orthorhombic LiCoN in Pmn21 (+3% biaxial strain parallel to (010)) was studied in MACE-MPA-0 (machine-learned potential), where its total energy per atom referenced to zero strain equals 5.785 meV/atom and its average of the two in-plane principal stresses (tension taken as positive) equals 3.090 GPa.

Within r2SCAN+rVV10, rhombohedral PbAs2S4 in R-3m is found to have a reciprocal of the direction-averaged inverse hole effective mass of 0.503 m₀, a Hill-averaged shear modulus GH of 7.88 GPa, an isotropic Young's modulus in the Voigt–Reuss–Hill (VRH) scheme of 22.30 GPa, a C11 of 72.70 GPa and a C12 of 71.00 GPa.

Within MS1, tetragonal Au3Pd in I4/mmm is found to have a calculated electronic band gap of 0.00 eV.

Within MACE-MPA-0 (machine-learned potential), rhombohedral Cd7Se5Te2 in R3m is found to have an incompressibility of 38 GPa.

SrCaPt6Ga4 in P6/mmm was studied in hybrid DFT (HSE06), where its mean atomic volume equals 18.1 A^3/atom.

Pt2Al3 in P-3m1 was studied in DFT (PBEsol), where its lattice constant a equals 4.202 Å, its c lattice constant equals 5.187 Å, its theoretical density equals 9.862 g/cm3 and its average distance from each atom to its closest neighbor equals 2.514 Å. In experiments on it, a = 4.207, c = 5.173 Å (Ni2Al3 type, powder XRD with LaB6 standard). In experiments on Pt2Al3 (phase not stated), the density is 9.862 g/cm³ (phase stable below 1794 K, X-ray).

Within DFT-LDA, orthorhombic Cs2PdSe2 in Immm is found to have a calculated direct gap Eg,dir of 1.198 eV.

monoclinic Fe3Co3Pt2Ni2 in Pm was studied in DFT (r2SCAN), where its magnetic moment equals 1.66 Bohr magnetons per atom.